crystal	symmetry	system	functional	remark	result	experiment
orthorhombic CGeSi4	Imm2	-3% uniaxial strain along [100]	DFT-PBEsol	-	a-axis lattice constant 3.479 Å; length of lattice vector b 3.621 Å; unit-cell edge length c 15.65 Å; density 3.318 g/cm³; mean NN distance 2.155 Å; shortest Ge–neighbor distance in the first coordination shell 2.314 Å	-
monoclinic CsRbGe2Cl6	Pm	-	PBE0	-	calculated E_g (direct) 5.430 eV	-
orthorhombic GeSi5	Pmma	-2.4% uniaxial strain along [010], other dimensions held	DFT-r2SCAN	-	reciprocal of the direction-averaged inverse hole effective mass 0.206 m_0; strain energy 7.436 meV atom⁻¹; longitudinal stress in uniaxial tension (+) or compression (−) -4.891 GPa	-
tetragonal intermetallic W5Mo2	I4/mmm	-	DFT-PBE	-	atomic volume 16.1 Å3/atom	-
La3AgSiS7	P63	-1.5% biaxial strain in the (0001) plane	PBE+D3(BJ)	doubtful	conduction-band effective mass 0.91 m_0	-
rhombohedral Pb2CGe	R3m	-	PET-OMAD-S (machine-learned potential)	-	formation enthalpy 1.03 eV per atom	-
tetragonal hafnium titanium oxide (HfTiO4)	P4/mmm	-	revPBE	doubtful: it includes the strain energy of another functional's geometry	formation enthalpy -2.81 eV per atom	HfTiO4 (orthorhombic alpha-PbO2 type, disordered, Pbcn): formation enthalpy -2034 kJ/mol (powder, 298 K, oxide-melt solution calorimetry with tabulated oxide enthalpies)
HfZrO3Te	-	2D slab, +2% uniaxial strain along a shortest lattice vector	DFT-PBE	-	strain energy 3.504 meV atom⁻¹; 2D uniaxial stress σ (positive in tension) 2.642 N/m	-
orthorhombic intermetallic TaCoAl2	Fmmm	-0.8% uniaxial strain along [010]	DFT-PBEsol	-	atomic volume 14.3 Å3/atom	-
hexagonal niobium arsenide (NbAs)	P6_3/mmc	-	RPBE	-	density of states within about 0.2 eV of the Fermi energy 0.597 states/eV per atom	-
hexagonal intermetallic Sc2In	P6_3/mmc	-3.6% biaxial strain in the (10-10) plane, other dimensions held	SCAN	-	density of states within about 0.2 eV of the Fermi energy 1.243 states/eV per atom	-
monoclinic CoNi3Ge2Si2	Pm	+1.5% uniaxial strain along [010]	DFT-PBEsol	-	a-axis lattice constant 5.205 Å; length of lattice vector b 3.327 Å; unit-cell edge length c 5.715 Å; density 7.323 g/cm³; mean NN distance 2.285 Å; shortest Co–neighbor distance in the first coordination shell 2.278 Å	-
orthorhombic tantalum niobium nitride (Ta2NbN3)	Imm2	+1.2% uniaxial strain along [001]	DFT-PBEsol	-	a-axis lattice constant 2.918 Å; length of lattice vector b 17.18 Å; unit-cell edge length c 5.135 Å; density 12.82 g/cm³; mean NN distance 2.215 Å; shortest Nb–neighbor distance in the first coordination shell 2.220 Å	-
monoclinic VSeO4	P2_1/c	spins ferromagnetic	mBJ	-	max. atomic spin moment m_s 0.963 μB	-
cubic indium gallium arsenide (In3GaAs4)	P-43m	-	DFT-PBE	-	a-axis lattice constant 6.081 Å; density 5.271 g/cm³; mean NN distance 2.581 Å	-
epsilon-LiV2O5	-	-	LAK	-	calculated band-gap energy 0.42 eV	-
CaLa2ZrO6	P21/c	-	MACE-MPA-0 (machine-learned potential)	-	bulk modulus K 127 GPa	-
rhombohedral K2Li2AsBr	R3m	at 2 GPa	DFT-PBEsol	-	atomic volume 29.1 Å3/atom	-
CeGa2	P6/mmm	-	DFT-PBEsol	-	net magnetic moment μ 0.14 μ_B/atom	saturation moment per atom 0.4667 μB
monoclinic rubidium strontium lead bromide (Rb2SrPbBr6)	P2_1/c	-3.6% uniaxial strain along [100], other dimensions held	PBE0@PBE	-	calculated E_g (direct) 3.987 eV	-
trigonal magnesium zinc oxide (MgZn2O3)	P-3m1	+3% biaxial strain in the (0001) plane	DFT-PBEsol	-	strain energy 17.01 meV atom⁻¹; mean in-plane stress (negative in compression) 9.338 GPa	-
monoclinic SiO2	C2	-	DFT-PBEsol	-	calculated E_g (direct) 5.692 eV	SiO2 (P42/mnm): optical gap 8.75 eV (single crystal, 290 K, optical absorption threshold)
rhombohedral scandium aluminum bismuth oxide (Sc2AlBiO6)	R3	+2% biaxial strain in the (0001) plane	DFT-PBEsol	-	strain energy 10.06 meV atom⁻¹; mean in-plane stress (negative in compression) 7.048 GPa	-
rhombohedral In5P4As	R3m	-	DFT-PBEsol	doubtful: the gap is so narrow that the bands may be inverted	conduction-band effective mass 0.03 m_0	-